Within MACE-MPA-0 (machine-learned potential), Al₇CuCo₄Rh₂ (space group #38) (remark: without LO-TO splitting) is found to have a highest phonon wavenumber at q = 0 (without LO–TO splitting) of 352 cm⁻¹.

Within GFN1-xTB (tight binding), AlGa₂P₃ (space group #156) (remark: without LO-TO splitting) is found to have a highest phonon wavenumber at q = 0 (without LO–TO splitting) of 379 cm⁻¹.

Within PET-OMAD-S (machine-learned potential), ZnHgPbTe₃ (space group #156) (remark: without LO-TO splitting) is found to have a highest phonon wavenumber at q = 0 (without LO–TO splitting) of 167 cm⁻¹.

famatinite-type Ga₀.₇₅Al₀.₂₅As (under uniaxial strain of +1% in the [100] direction) was studied in PBEsol (remark: without LO-TO splitting), where its highest phonon wavenumber at q = 0 (without LO–TO splitting) equals 353 cm⁻¹.

Within PBEsol, ordered Sc₀.₆In₀.₄N (space group #139) ((001) biaxial strain, ε∥ = -3%, ε⊥ = 0) (remark: without LO-TO splitting) is found to have a highest phonon wavenumber at q = 0 (without LO–TO splitting) of 604 cm⁻¹.

SnZrSr₂O₆ (space group #123) was studied in LDA (remark: without LO-TO splitting), where its highest phonon wavenumber at q = 0 (without LO–TO splitting) equals 835 cm⁻¹.

Within PBEsol, a two-dimensional (2D) nanosheet of ordered W₀.₅Mo₀.₅Se₂ (remark: without LO-TO splitting) is found to have a highest phonon wavenumber at q = 0 (without LO–TO splitting) of 343 cm⁻¹.

Within MACE-MPA-0+D3(BJ) (machine-learned potential), In2CrO6 (space group P-31m) (-1.5% uniaxial strain along [0001]) (remark: without LO-TO splitting) is found to have a highest phonon wavenumber at q = 0 (without LO–TO splitting) of 579 cm⁻¹.

Within r2SCAN, ordered Si₀.₆₂₅Ge₀.₃₇₅ (space group #215) (remark: without LO-TO splitting) is found to have a highest phonon wavenumber at q = 0 (without LO–TO splitting) of 473 cm⁻¹.

GeSb₂Se₄ (space group #119) was studied in PET-OMat-S (machine-learned potential) (remark: without LO-TO splitting), where its highest phonon wavenumber at q = 0 (without LO–TO splitting) equals 138 cm⁻¹.

Te-I was studied in LDA (remark: without LO-TO splitting), where its highest phonon wavenumber at q = 0 (without LO–TO splitting) equals 124 cm⁻¹. Experimentally, it has a highest zone-centre phonon of 142 cm⁻¹ (Raman).

NiAu2O4 (space group I41/a) was studied in PET-OMAD-S (machine-learned potential) (remark: without LO-TO splitting), where its highest phonon wavenumber at q = 0 (without LO–TO splitting) equals 610 cm⁻¹.

Al₂YLaO₆ (space group #121) was studied in PBEsol (remark: without LO-TO splitting), where its highest phonon wavenumber at q = 0 (without LO–TO splitting) equals 760 cm⁻¹.

Within PBEsol, HfMg₄SiO₈ (space group #216) (remark: without LO-TO splitting) is found to have a highest phonon wavenumber at q = 0 (without LO–TO splitting) of 830 cm⁻¹.

ZnGa2S4 (space group P-42m) was studied in PBEsol (remark: without LO-TO splitting), where its highest phonon wavenumber at q = 0 (without LO–TO splitting) equals 344 cm⁻¹.

normal spinel Al₂MgO₄ ((001) biaxial strain, ε∥ = -1.5%, ε⊥ = 0) was studied in PBEsol (remark: without LO-TO splitting), where its highest phonon wavenumber at q = 0 (without LO–TO splitting) equals 773 cm⁻¹. Experiment gives unstrained Al2MgO4 (cubic spinel, Fd-3m) a highest zone-centre phonon of 768 cm⁻¹ (single crystal, confocal Raman).

ordered AlP₀.₅As₀.₅ (space group #115) (under +3% shear between [001] and [110]) was studied in PBE (remark: without LO-TO splitting), where its highest phonon wavenumber at q = 0 (without LO–TO splitting) equals 431 cm⁻¹.

orthorhombic ScLaO₃ (space group #62) was studied in r2SCAN (remark: without LO-TO splitting), where its highest phonon wavenumber at q = 0 (without LO–TO splitting) equals 669 cm⁻¹.

Sc₂RhLi (space group #225) was studied in LDA (remark: without LO-TO splitting), where its highest phonon wavenumber at q = 0 (without LO–TO splitting) equals 411 cm⁻¹.

Within PBEsol, TaWCN (space group R3m) (remark: without LO-TO splitting) is found to have a highest phonon wavenumber at q = 0 (without LO–TO splitting) of 759 cm⁻¹.

Within SevenNet-0+D3(BJ) (machine-learned potential), α-Rh₂O₃ (biaxial ε∥ = +0.8%, (0001) plane) (remark: without LO-TO splitting) is found to have a highest phonon wavenumber at q = 0 (without LO–TO splitting) of 510 cm⁻¹.

Within MACE-MPA-0 (machine-learned potential), TaNi2 (space group I4/mmm) (+1.5% biaxial strain in the (100) plane) (remark: without LO-TO splitting) is found to have a highest phonon wavenumber at q = 0 (without LO–TO splitting) of 205 cm⁻¹.

Within LDA, ZrPbO₃ (space group #99) (in the PbTiO₃ lattice) (remark: without LO-TO splitting) is found to have a highest phonon wavenumber at q = 0 (without LO–TO splitting) of 760 cm⁻¹.

Within PET-OMat-S (machine-learned potential), SnSi₃C₂Ge₂ (space group #156) (remark: without LO-TO splitting) is found to have a highest phonon wavenumber at q = 0 (without LO–TO splitting) of 762 cm⁻¹.

Within PBEsol, Sc2AlN3 (space group Immm) (+6.75% shear strain between [001] and [100]) (remark: without LO-TO splitting) is found to have a highest phonon wavenumber at q = 0 (without LO–TO splitting) of 676 cm⁻¹.

Within LDA, ordered CdSe₀.₅Te₀.₅ (space group #156) (biaxial ε∥ = -0.5%, (112̄0) plane) (remark: without LO-TO splitting) is found to have a highest phonon wavenumber at q = 0 (without LO–TO splitting) of 185 cm⁻¹.

Within vdW-DF-cx, BN (space group #42) (under uniaxial strain of +1% in the [010] direction) (remark: without LO-TO splitting) is found to have a highest phonon wavenumber at q = 0 (without LO–TO splitting) of 1388 cm⁻¹. Experiment gives unstrained BN (hexagonal, AA' stacking, P63/mmc) a highest zone-centre phonon of 1366 cm⁻¹ (Raman spectroscopy).

ZrWC2 (space group P-6m2) was studied in r2SCAN (remark: without LO-TO splitting), where its highest phonon wavenumber at q = 0 (without LO–TO splitting) equals 689 cm⁻¹.

PdIr₂ (space group #139) ((001) biaxial strain, ε∥ = +1.6%, ε⊥ = 0) was studied in PBEsol (remark: without LO-TO splitting), where its highest phonon wavenumber at q = 0 (without LO–TO splitting) equals 186 cm⁻¹.

Within rev-vdW-DF2, C (space group #166) (biaxial ε∥ = -1%, (0001) plane) (remark: without LO-TO splitting) is found to have a highest phonon wavenumber at q = 0 (without LO–TO splitting) of 1621 cm⁻¹. Measurements on unstrained C (diamond, Fd-3m) find a highest zone-centre phonon of 1332 cm⁻¹ (single crystal, T2g, Raman).

NbTi₂N₃ (space group #164) was studied in PET-MAD-S 1.6 (machine-learned potential) (remark: without LO-TO splitting), where its highest phonon wavenumber at q = 0 (without LO–TO splitting) equals 565 cm⁻¹.

Within PBEsol, SnNi (space group #62) (-2.25% [001] uniaxial strain, lateral dimensions fixed) (remark: without LO-TO splitting) is found to have a highest phonon wavenumber at q = 0 (without LO–TO splitting) of 232 cm⁻¹.